Simulation summary

According to r2SCAN, AgTeF$_6$ (space group Fm-3m, no. 225) has an atomic volume of 19.9 Å3/atom.
At the PBEsol level, SnCa$_2$Te$_3$ (space group Immm, no. 71) (+1% [010] uniaxial strain) shows an atomic volume of 31.7 Å3/atom.
According to r2SCAN, Ni$_4$BC (space group P4/mmm, no. 123) has an atomic volume of 9.1 Å3/atom.
At the PET-OMat-S (machine-learned potential) level, GaFe$_3$ (space group Immm, no. 71) shows an atomic volume of 12.2 Å3/atom. Measurements on GaFe3 (Pm-3m) find a volume of 12.45 Å³/atom (diffraction).
According to r2SCAN+D3(BJ)-ATM, Au$_2$TiMgSi$_2$ (space group P-6m2, no. 187) has an atomic volume of 16.5 Å3/atom.
At the r2SCAN level, Zn$_2$BeSTe$_2$ (space group P6$_3$mc, no. 186) (+3% (11-20) biaxial strain) shows an atomic volume of 24.6 Å3/atom.
According to r2SCAN, InSc$_7$O$_{12}$ (space group Pm, no. 6) has an atomic volume of 10.5 Å3/atom.
According to r2SCAN, ZnCu$_2$SiSeSTe$_2$ (space group Cm, no. 8) has an atomic volume of 22.9 Å3/atom.
According to BEEF-vdW, ordered Cd$_{0.25}$Hg$_{0.75}$O (space group Pm, no. 6) (-2% (010) biaxial strain) has an atomic volume of 16.7 Å3/atom.
At the r2SCAN+D3(BJ) level, ordered GaTe$_{0.5}$Se$_{0.5}$ (space group R3m, no. 160) (+1.5% (0001) biaxial strain) shows an atomic volume of 27.9 Å3/atom.
According to r2SCAN, HgMg$_6$O$_7$ (space group Immm, no. 71) has an atomic volume of 10.1 Å3/atom.
At the PBEsol level, CuGeAs$_2$ (space group I-42d, no. 122) shows an atomic volume of 21.0 Å3/atom.
According to PBEsol, ordered RbAu$_3$Se$_{1.5}$S$_{0.5}$ (space group Cm, no. 8) has an atomic volume of 27.8 Å3/atom.
According to PBEsol, HfS$_2$ (space group C2/m, no. 12) has an atomic volume of 21.7 Å3/atom.
At the PBEsol level, Pb$_3$SiCl$_2$ (space group C2/m, no. 12) (remark: doubtful: it relaxed to a cell whose proportions differ from the given one's by over 8%) shows an atomic volume of 28.7 Å3/atom.
At the r2SCAN level, Ni$_2$Sc$_2$Ge (space group Immm, no. 71) shows an atomic volume of 15.6 Å3/atom.